First-principles data

| formula | space group | case | experimental value | method | remark | result |
|---|---|---|---|---|---|---|
| W2C | P-31m, No. 162 | +2% biaxial strain in (11-20), no Poisson relaxation | - | DFT-r2SCAN | - | R at 589 nm 51.53 %; refractive index at a wavelength of 589 nm 3.451; extinction coefficient at 589 nm 2.944; refractive index at a wavelength of 193 nm 2.245; extinction coefficient at 193 nm 2.213 |
| CaZrWO6 | P312, No. 149 | - | - | BEEF-vdW | - | atomic volume 14 Å³/atom |
| Sn3SSeTe | Imm2 | - | - | r²SCANh | - | computed E_g 0.0 eV |
| Nb3Rh | Cmcm | - | Nb3Rh (Pm-3n): band gap 0 eV (a metal, no gap) | DFT-HSE06 | - | computed E_g 0.0 eV |
| Rb2MnCl6 | Fm-3m | spins tetrahedral | - | DFT-PBEsol | - | net magnetic moment μ 0.0 μB per atom |
| Be2GeSiBi4 | I-4, No. 82 | - | - | DFT-r2SCAN | - | atomic volume 28 Å³/atom |
| CaFe2Si2 | I4/mmm, No. 139 | -3% strain along the [001] axis, no transverse cell relaxation | - | DFT-HSE06 | - | computed E_g 0.0 eV |
| Al7P2As2Sb3 | R3m | - | - | DFT-PBEsol | - | hole eff. mass (directional harmonic avg.) 0.272 mₑ |
| CuMnO2 | P-1, No. 2 | under uniaxial strain of +1% in the [100] direction | unstrained CuMnO2 (triclinic low-temperature crednerite (C-1 setting), P-1): ordered moment 3.03 μB (for Mn, 4 K, neutron powder diffraction) | WC | - | maximum spin magnetic moment on a single atom 3.454 Bohr magnetons |
| CrB-type MnB | - | +3% biaxial strain in (001), no Poisson relaxation | unstrained MnB (Cmcm): saturation moment per atom 0.77 μB (10 K, vibrating-sample magnetometry) | DFT (LDA) | - | net magnetic moment μ 0.8 μB per atom |
| MoNi3 | Pmmn, No. 59 | - | - | PET-OMat-S (machine-learned potential) | - | Voigt–Reuss–Hill shear modulus 93.52 GPa; E_VRH 246.6 GPa; Poisson's ratio (Voigt–Reuss–Hill average) 0.318; speed of sound (longitudinal, polycrystalline) 6.055 km/s; v_t (polycrystal) 3.126 km/s; θ_D^el 457.7 K |
| WMo2Ge2Si4 | C2/m, No. 12 | - | - | PET-MAD-S 1.6 (machine-learned potential) | - | lowest Γ-point phonon frequency excluding acoustic modes (imaginary reported as negative) 152.0 cm-1 |
| C2H5N11O2 | P-1, No. 2 | under 4.5 GPa pressure | - | DFT (LDA) | doubtful | conduction-band effective mass 8.15 mₑ |
| ZnWSe4 | P2/c | - | - | DFT-PBEsol | - | ΔE_f -0.2 eV per atom |
| RuIr3Co4 | C2/m, No. 12 | spin spiral, turn angle 120° | - | SOGGA | - | maximum spin magnetic moment on a single atom 0.619 Bohr magnetons |
| C10H16N2O2 | P-1, No. 2 | under 1.5 GPa pressure | - | HSE06+D3(BJ) | - | computed minimum direct energy gap 4.131 eV |